DFT results

r2SCAN gives a two-dimensional crystal of GaGe2SbS5 (remark: doubtful) an ionization potential of 5.55 eV.

LDA predicts that PdNiGe2 (#11) (-2.25% [010] uniaxial strain) has a volume of 14.2 Å³/atom.

PET-OMat-S (machine-learned potential) gives Sr3CrN3 (#176) a volume of 20.3 Å³/atom.

PET-MAD-S 1.6 (machine-learned potential) predicts that WRe (#221) (pressurized to 16 GPa) has a volume of 14.4 Å³/atom.

r2SCAN gives MgZr (#166) (remark: without LO-TO splitting) a highest zone-center phonon of 234 cm-1.

PET-OMAD-S (machine-learned potential) gives Mg3SnSi2N6 (#157) (under biaxial strain of -1% in the (11-20) plane) a volume of 11.6 Å³/atom.

PBE gives V2ReRu (#225) (with the lattice vectors of Ta2ReRu) a lowest optical phonon at the zone centre (negative if imaginary) of -49.93 cm⁻¹.

PBE+D3(BJ) predicts that ordered W0.5Mo0.5S2 (#187) (-2% [1-100] uniaxial strain) has an energy relative to the unstrained cell of 5.411 meV/atom and a uniaxial stress, positive in tension of -4.883 GPa.

HSE06 predicts that YLuSi2O7 (#15) has a computed band gap of 6.55 eV.

PBEsol gives HfSn2SiO8 (#156) an electron effective mass of 0.69 m_e.

revTPSS gives In2PAs (P3m1) a volume of 27.2 Å³/atom.

LDA predicts that InVP2Br2 (#187) (-3% [1-100] uniaxial strain, lateral dimensions fixed) has a density of states within about 0.2 eV of the Fermi level of 0.531 states/eV per atom, an energy relative to the unstrained cell of 5.524 meV/atom and a uniaxial stress, positive in tension of -2.776 GPa.

PBEsol gives KCuO2 (potassium cuprate(III)) (#63) (remark: without LO-TO splitting) a highest zone-center phonon of 665 cm-1.

Measurements on In0.5Ga1.5O3 (alloy, monoclinic beta-Ga2O3 type (dominant), C2/m) find a band gap of 4.55 eV (film). HSE06@PBE predicts that ordered In0.5Ga1.5O3 (#8) (-2.4% biaxial strain in (100), no Poisson relaxation) has a computed smallest direct gap of 3.510 eV.

PBEsol predicts that ordered In0.75Al0.25Sb (#25) (under biaxial strain of -0.75% in the (100) plane) has a lattice constant a of 4.560 Å, a lattice constant b of 9.001 Å, a lattice constant c of 6.338 Å, a density of 5.481 g/cm³, a mean distance to the nearest neighbour of 2.726 Å and a shortest distance from In to its first shell of neighbours of 2.787 Å.

r²SCAN+SOC gives InGaAsSb (R3m) a bulk modulus of 55 GPa.

PBE+SOC predicts that PbSiO3 (lead metasilicate) (#221) (under biaxial strain of -0.8% in the (111) plane) has a hole mass (harmonic mean over directions) of 0.474 m_e.

LDA gives CrMo3N2 (#12) a volume of 11.0 Å³/atom.

PBE gives Ir2Cu3Al3 (#187) a density of states within about 0.2 eV of the Fermi level of 0.416 states/eV per atom.

Measurements on TiAl (γ, P4/mmm) find a Poisson's ratio of 0.238. PBE predicts that γ-TiAl (P4/mmm) has an elastic constant C13 of 85.06 GPa, an elastic constant C33 of 171.0 GPa, an elastic constant C44 of 112.3 GPa, a Poisson's ratio (Hill average) of 0.249, a longitudinal speed of sound in a polycrystal of 7.358 km/s and a transverse speed of sound in a polycrystal of 4.254 km/s.

As measured, TaS2 (Fmm2) has a volume of 35.06 Å³/atom (diffraction). rev-vdW-DF2 predicts that 3R-TaS2 (R3m) has a volume of 19.3 Å³/atom.

PET-OMAD-S (machine-learned potential) gives CaHgIn10 (#191) a formation energy of 0.02 eV/atom.

SevenNet-l3i5+D3(BJ) (machine-learned potential) predicts that high quartz (silica) (under biaxial strain of -1.2% in the (11-20) plane) has an energy relative to the unstrained cell of 2.530 meV/atom and a mean in-plane stress, positive in tension of -2.433 GPa.

PBEsol gives Ti3Mo2Cu5 (P3m1) a volume of 13.8 Å³/atom.